Calculated properties

GaS (gallium(II) sulfide) (C2/m, no. 12) by rVV10 => volume 22 Å³/atom [experiment: GaS (P63/mmc): volume 21.57 Å³/atom (diffraction)]
K2NiF4-type distrontium ruthenate, Fe_Ru, site fraction 1/5 by HSE06 => net spin moment of the cell 0.007 μB, largest spin moment on one atom 4.105 μB
La8RuIrPt2 (P2/m) by r²SCAN => lattice constant a 6.763 Å, lattice constant b 8.650 Å, lattice constant c 6.929 Å
TiHg (P4/mmm, no. 123), (110)-oriented surface, 12.7 Å thick film by PBEsol (remark: doubtful) => surface energy 1.4 J/m2